Simulation summary

PBEsol gives NiRu₃GeSi₃ (Pm) an average DOS within approximately ±0.2 eV of the Fermi level of 0.383 states/eV per atom.
MACE-MPA-0 (machine-learned potential) gives FeCo2Si (Fm-3m) (-0.5% biaxial strain in the (001) plane) a volume of 11.0 Å3/atom.
PBE predicts that Ag₃BO₃ (R3̄c) (+0.75% biaxial strain in the (0001) plane) has a relative change in the (0001) interplanar spacing of -1.773 %.
MACE-MPA-0 (machine-learned potential) gives OsSr₂O₂S₂ (Imm2) a min. optical phonon freq. at Γ (imag. as negative) of -76.36 cm⁻¹.
r2SCAN+D3(BJ) gives Sn₄S₃Se₄Te (P3m1) (-1.5% uniaxial strain along [0001]) an average DOS within approximately ±0.4 eV of the Fermi level of 0.109 states/eV per atom, an E(ε) − E(0) of 0.619 meV per atom and an applied uniaxial stress (σ > 0 for tension) of -0.461 GPa.
PET-OMAD-S (machine-learned potential) predicts that ScInN2 (P4/mmm) has an elastic stiffness c44 of 118.1 GPa.
LAK predicts that C15 Rh₂Ca has an average DOS within approximately ±0.2 eV of the Fermi level of 0.986 states/eV per atom.
PBEsol gives TiHfO₄ (P2₁) (-0.8% biaxial strain in the (001) plane) a calculated energy band gap of 2.58 eV. Experimentally, TiHfO4 (orthorhombic, Pbcn) has an optical gap of 3.42 eV (film, as deposited, indirect allowed transition, XPS Hf:Ti 0.48:0.52, optical absorption).
PBE gives V₆Ho₃Mg₂ (Im3̄m) a cell length a of 9.498 angstrom.
LDA predicts that AlGaIn₂O₆ (Cm) (+2.25% uniaxial strain along [010]) has an E(ε) − E(0) of 2.993 meV per atom and an applied uniaxial stress (σ > 0 for tension) of 4.154 GPa.
r²SCAN gives alpha-MnSO₄ (spins ferromagnetic) a volume of 12.0 Å3/atom. Experimentally, MnSO4 (Cmcm) has a volume of 12.09 Å³/atom (diffraction).
rev-vdW-DF2 predicts that Sn₅S₃Se₇ (P3m1) (+3% biaxial strain in the (0001) plane, other dimensions held) has a calculated energy band gap of 0.34 eV.